Task: estimate the PBEsol result for the lanthanum manganese germanide LaMn2Ge2 (I4/mmm, tetragonal) (-1.5% isotropic strain within the (001) plane).
Answer: magnetic moment 0.8 μB/atom
As measured, unstrained LaMn2Ge2 (I4/mmm) has a saturation moment per atom of 0.62 μB (single crystal, 0 K, magnetization).

Q: What does PBEsol give for cubic perovskite SrTiO3 (+2.4% axial strain in the [110] direction) (remark: without LO-TO splitting)?
A: The highest zone-center phonon is 534 cm-1.
When unstrained SrTiO3 (cubic perovskite, Pm-3m) is measured, the highest zone-centre phonon is 544 cm⁻¹ (single crystal, 300 K, infrared ellipsometry).

Q: What does PBEsol give for scheelite-type KO4I?
A: The electron effective mass is 0.71 m_e.

Q: What does PBEsol give for L12 MgAg3 (+1.5% equibiaxial strain in (001), other strain components zero)?
A: The lowest optical phonon at the zone centre (negative if imaginary) is 98.92 cm⁻¹.